Calculated properties

Sr₃SnS₄ (#65) by r2SCAN+rVV10 -> enthalpy of formation -1.95 eV per atom
ScWTc₂ (#225) by r2SCAN meta-GGA (remark: the magnetic order is undecided) -> net spin moment 0.07 μB per atom
C49 zirconium disilicide by r2SCAN meta-GGA -> shear elastic modulus 101 GPa, modulus of elasticity 240 GPa; vs observed: Young's modulus = 234.8 GPa (orthorhombic)
Si₂Te (#63) by r2SCAN+D4 -> enthalpy of formation 0.00 eV per atom
cesium tetrathiomolybdate (#62) by r2SCAN+rVV10 -> net spin moment 0.00 μB per atom
ScCu₃Ga₂ (#194) by r2SCAN meta-GGA -> volume 14.4 Å³/atom
wurtzite zinc telluride by HSE06 hybrid DFT -> calculated smallest direct gap 2.35 eV; vs observed: ZnTe (P63mc): band gap = 2.3 eV (nanostructure, micro-photoluminescence of single nanowires at room temperature)
CeNi(BO₃)₂ (#148) by r2SCAN+U -> net spin moment 0.00 μB per atom
LiNbO3-type gallium ferrite (#161) by HSE06 hybrid DFT -> calculated smallest direct gap 3.84 eV; vs observed: FeGaO3 (rhombohedral, R3c): band gap = 2.26 eV (film, nanostructure, UV-vis absorption)
(11-22)-oriented ε-tantalum nitride surface (#189) by r2SCAN meta-GGA -> surface energy γ 2.72 J m⁻²
KNa₂PS₄ (#121) by r2SCAN meta-GGA -> calculated band gap 2.98 eV
Na₄TeO₅ (#2) by HSE06 hybrid DFT -> calculated band gap 4.02 eV
LiSiBO₄ (#82) by r2SCAN0 -> volume 9.2 Å³/atom; vs observed: volume = 9.29 Å³/atom (diffraction)
palladium metaarsenate (#162) by HSE06 hybrid DFT -> HSE06 bulk modulus 166 GPa, HSE06 shear modulus G 87.4 GPa, HSE06 Young's modulus 223 GPa
Sc2V2C3 (P4/mmm) by r2SCAN meta-GGA -> net spin moment 0.00 μB per atom
Ti₂V₄O₉ (#165) by the RPA on the spins' coupling (on r2SCAN+U's orbitals) -> energy of antiparallel relative to parallel spins in the random phase approximation -92 meV per magnetic atom
AgRhS₂ (#11), gap: HSE06, wavelength: 589, thickness: 500 by r2SCAN with independent particles and HSE06's gap, where absorption reaches 1 per μm (remark: by direct transitions alone, 0.31 eV above the indirect gap) -> photon energy at which the absorption coefficient reaches 1 μm⁻¹ 1.96 eV
Na₂MnO₃ (#12) by r2SCAN+U -> net spin moment 0.00 μB per atom
ordered CdTe₀.₂Se₀.₈ (#156) by r2SCAN+rVV10 -> shear elastic modulus 14 GPa, modulus of elasticity 37.7 GPa
Magnéli phase V₅O₉ by r2SCAN+U+rVV10 -> maximum on-site magnetic moment 1.40 Bohr magnetons, μ0M 0.58 T, absolute spin polarisation at the Fermi level 100 %, magnetic energy difference ΔE = E_other − EFM (lowest-energy other order) 11 meV per magnetic atom
MgMnTi₂O₆ (#146) by G0W0 from HSE06 -> G0W0/HSE06 lowest spin-allowed direct bandgap 4.28 eV, spin splitting of the conduction band edge (HSE06+G0W0) 0.00 eV, HSE06+G0W0 band gap 4.25 eV, energy separation between spin-up and spin-down valence band maxima from one-shot GW on HSE06 0.00 eV
LiAsTeO6 (P312) by r2SCAN meta-GGA -> enthalpy of formation -1.37 eV per atom
K₃PtH₅ (#127) by HSE06 hybrid DFT -> calculated smallest direct gap 4.53 eV
Sr₂NiIrO₆ (#87) by r2SCAN meta-GGA -> crystal density 7.19 g cm⁻³, energy relative to the most stable decomposition products -32 meV atom⁻¹, cohesive energy Ec 5.17 eV per atom
Ba₄Nb₃O₁₀ (#139) by PBEsol+DMFT at 600 K, paramagnetic -> DMFT mass enhancement 1.28, coefficient of the T-linear electronic heat capacity per formula unit in DMFT 16.3 mJ/(mol K²), largest instantaneous local magnetic moment along one axis from DMFT 1.49 Bohr magnetons, maximum persistent local magnetic moment along one axis in the paramagnetic state (DMFT) 0.27 Bohr magnetons, Eg (DMFT, paramagnetic) 0.0 eV
ScAsTe (#62) by a photovoltaic cell's simulation (drift-diffusion, with HSE06's gap and AMSET on r2SCAN's bands) -> solar cell efficiency 0 %
Mg4Te3Se (P-4m2) by HSE06 hybrid DFT -> calculated smallest direct gap 3.03 eV, calculated Eg (with SOC) 2.75 eV
ordered ZnSe₀.₅S₀.₅ (#115) by the RPA on the bulk modulus (on r2SCAN's orbitals) -> bulk modulus in the random-phase approximation 71.1 GPa
AlTiN₂ (#166) by r2SCAN meta-GGA -> shear elastic modulus 209 GPa, modulus of elasticity 502 GPa; vs observed: Ti0.5Al0.5N (alloy): Young's modulus = 450 GPa (film, approximate, sputtered coating, residual stress -1.5 GPa)
BaAg2MnV2O8 (P-3) by r2SCAN+U -> crystal density 5.43 g cm⁻³, energy relative to the most stable decomposition products 8 meV atom⁻¹
SiH (P-3m1) by HSE06 hybrid DFT -> calculated smallest direct gap 2.92 eV
wurtzite mercury sulfide by r2SCAN+rVV10 -> shear elastic modulus 13 GPa, modulus of elasticity 37 GPa